formula	space group	system	method	remark	result	expt.
Sc₃HfAg₄	I4/mmm	I4/mmm order with 50% unlike pairs	r2SCAN+SOC	doubtful: it includes the strain energy of another functional's geometry	E_form -0.17 eV/atom	-
Ca2Sr2SiGe	P-4m2	at 3 GPa	SevenNet-0 (machine-learned potential)	-	V/N 31.3 Å³/atom	-
VCl3	-	sheet, on the lattice of TiCl3	PBEsol	-	net magnetization 0.50 Bohr magnetons per atom	-
Sn₃Si₅C₆Ge₂	P3m1	+1.6% biaxial strain in the (0001) plane, other dimensions held	TM	-	DOS within ~0.4 eV of E_F 0.123 states/eV per atom	-
Mg₂Ti₂Ir₂InAl	P4̄m2	-	MVS	-	photon energy at which the absorption coefficient reaches 10 μm⁻¹ 1.616 eV; reflectance (589 nm) 57.46 %; n(589 nm) 5.829; extinction coefficient at 589 nm 2.858; n(193 nm) 1.508; extinction coefficient at 193 nm 2.312	-
AuInSTe	R3m	-	PBEsol	-	V/N 28.6 Å³/atom	-
Sr₂Au₃Ag₄	Fmmm	+1.5% uniaxial strain along [001]	MACE-MPA-0 (machine-learned potential)	-	total energy per atom referenced to zero strain 1.104 meV/atom; axial stress under uniaxial loading (tensile positive) 1.038 GPa	-
BaZnAsF	P4/nmm	-	MS0	-	E_form -1.96 eV/atom	-
CaCuAs	P6₃/mmc	-	HSE06	-	calculated minimum vertical band gap 1.208 eV	-
Fe₂InO	I4₁/amd	-	PBEsol+DMFT	not the ground state	max. long-lived d moment (PM state) 2.230 μB; max. instantaneous d moment 2.561 μB	-
Au2Ag2Ga	P4/mbm	-3% uniaxial strain along [110]	r2SCAN+rVV10	-	DOS within ~0.2 eV of E_F 0.301 states/eV per atom	-
Ag₂Al₂S₃Te	C2	+0.8% uniaxial strain along [001]	HSE06	-	calculated band-gap energy 2.62 eV	-
Cs2NaScCl6 double perovskite	Fm-3m	+2% biaxial strain in the (001) plane	HSE06	-	calculated band-gap energy 5.54 eV	-
Sr5CaO6	C2/m	-3% biaxial strain in the (010) plane, other dimensions held	MACE-MPA-0 (machine-learned potential)	-	total energy per atom referenced to zero strain 22.18 meV/atom; average of the two in-plane principal stresses (tension taken as positive) -7.518 GPa	-
Co3IrGe4	C2/m	-	WC	-	DOS within ~0.2 eV of E_F 0.551 states/eV per atom	-
HgSnBi₂	Pm3̄m	-	LDA	-	calculated band-gap energy 0.00 eV	-
Na₂HfF₆	P3̄1m	-	PBEsol	doubtful	V/N 13.8 Å³/atom	-
TiRu₂MoN₄	P3̄m1	at 9 GPa	PBEsol	-	V/N 9.4 Å³/atom	-
Gd₂C	R3̄m	-	PBEsol	-	compression modulus 52 GPa	-
NbZr3Se5Te3	P3m1	-	BEEF-vdW	-	V/N 28.9 Å³/atom	-
Zr₈In₄Zn₃Ga	I4/mmm	-	vdW-DF3-opt2	doubtful: it includes the strain energy of another functional's geometry	E_form -0.36 eV/atom	-
MnGa2Se4	I-4	+1% uniaxial strain along [001]	PBEsol	-	V/N 24.3 Å³/atom	unstrained MnGa2Se4 (I-4): volume = 24.76 Å³/atom (diffraction)
pyrite-type GeN₂	-	-	LDA	doubtful	directional harmonic mean hole mass ⟨1/m_h*⟩⁻¹ 0.486 mₑ	-
Lu5SbBi4	I4/m	-	PBEsol	-	E_form -0.81 eV/atom	-
GeSiC	I-4m2	+3% biaxial strain in the (001) plane	r2SCAN	doubtful	total energy per atom referenced to zero strain 19.95 meV/atom	-
FePt2Co	Pmmm	-	r2SCAN	-	net magnetization 1.52 Bohr magnetons per atom	-
TiTa₃SSe₇	Pm	-	r2SCAN+D3(BJ)	-	ρ_calc 7.407 g cm⁻³; mean nearest-neighbor separation 2.553 Å; unit-cell edge length a 5.964 Å; cell length b 3.438 Å; unit-cell edge length c 12.85 Å; conventional unit cell angle β 90.19 °	-
I₂Br	C2	+1% uniaxial strain along [100]	GW (G0W0 from HSE06)	doubtful: the step to a band edge, which was taken from another method's bands, may not hold here	calculated minimum vertical band gap 3.199 eV	-
Ge₂SnSSe₂	P3̄m1	-	PET-MAD-S 1.6 (machine-learned potential)	-	E_form -0.22 eV/atom	-
ScHfP₂	R3̄m	-	N12	-	V/N 16.9 Å³/atom	-
Sr₂TiNbO₆	C2/m	-	LDA	-	DOS within ~0.2 eV of E_F 0.207 states/eV per atom	-
Cd₂Sn₂SiO₈	C2/m	-	PBEsol	-	V/N 12.9 Å³/atom	-